In the lab, CdS (F-43m) shows a volume of 24.81 Å³/atom (diffraction). When zincblende CdS (space group F-43m, no. 216) is calculated with r²SCAN, the cell volume per atom is 25 Å3/atom.
When CuPtSb (space group F-43m) is calculated with PET-OMAD-S (machine-learned potential), the cell volume per atom is 19 Å3/atom.
We ran r²SCAN on PbHgZnS3 (space group C2) and found that its cell volume per atom is 23 Å3/atom.
We ran r²SCAN on In4PAsBiSb (space group Pm, no. 6) and found that its cell volume per atom is 32 Å3/atom.